Simulation summary

| crystal | space group | system | functional | volume per atom [Å³ per atom] | experiment |
|---|---|---|---|---|---|
| rhombohedral K2PdPt3S6 (potassium palladium platinum sulfide) | R-3m, No. 166 | - | optB86b-vdW | 22.6 | - |
| LaGdO3 | Pna21 | - | r2SCAN | 15.8 | - |
| hexagonal TiN (titanium nitride) | P63/mmc, No. 194 | no spin | r2SCAN | 9.6 | TiN (Fm-3m): volume = 9.49 Å³/atom (diffraction) |
| GeAt2 | P-3m1 | - | r2SCAN+rVV10 | 37.8 | - |
| orthorhombic Cu2In5O4Cl4 | Pmmn, No. 59 | - | r2SCAN | 19.9 | - |
| trigonal LaBi6Se2 (lanthanum bismuth selenide) | P-3m1, No. 164 | - | r2SCAN+rVV10 | 33.8 | - |
| trigonal Sc2HfC2 (scandium hafnium carbide) | P-3m1, No. 164 | - | r2SCAN+D4 | 15.5 | - |
| rhombohedral ZrNbFeCoSnTe | R3m, No. 160 | - | r2SCAN+rVV10 | 17.8 | - |
| tetragonal Ta2Ru4CdGe (tantalum ruthenium cadmium germanide) | I41/amd, No. 141 | - | r2SCAN+rVV10 | 15.0 | - |
| monoclinic Ca5MnCl12 (calcium manganese chloride) | C2/m, No. 12 | - | r2SCAN+U+rVV10 | 26.6 | - |
| monoclinic Ba2Sr4Er3Nb3O18 | C2/m, No. 12 | - | r2SCAN+rVV10 | 14.2 | - |
| ζ-V2O5 | C2/m, No. 12 | - | r2SCAN+rVV10 | 12.2 | V2O5 (Pmmn): volume = 12.65 Å³/atom (diffraction) |
| cubic AlF3 (aluminum fluoride) | Im-3, No. 204 | - | r2SCAN | 11.0 | AlF3 (R-3c): volume = 10.92 Å³/atom (diffraction) |
| orthorhombic ordered Hf1.5Zr0.5B3 | Amm2, No. 38 | - | r2SCAN | 11.2 | - |
| hexagonal HoTa3O6 (holmium tantalum oxide) | P6322, No. 182 | - | r2SCAN | 12.6 | - |
| monoclinic HgBe3I8 (mercury beryllium iodide) | Cc, No. 9 | - | r2SCAN | 75.9 | - |